Calculated properties

We ran PET-OMat-S (machine-learned potential) on rhombohedral ordered In0.8Ga0.2As0.4Sb0.6 (R3m) (+3% biaxial strain in the (001) plane) and found that its volume is 34.1 Å³ per atom. We ran rev-vdW-DF2 on tetragonal CuSn5O6 (P4mm) (+1.2% biaxial strain in the (001) plane) and found that its density of states within about 0.4 eV of the Fermi level is 0.150 states/eV per atom, its energy relative to the unstrained cell is 2.603 meV/atom and its mean in-plane stress, positive in tension is 2.105 GPa. When A15 Mo3Ga (Pm-3n) is calculated with DFT-PBE, the volume is 15.3 Å³ per atom. As measured, Mo3Ga (Pm-3n) has a volume of 15.06 Å³/atom (65 K, diffraction). We ran GFN1-xTB (tight binding) on orthorhombic Ga5AlP6 (C222) and found that its volume is 22.3 Å³ per atom.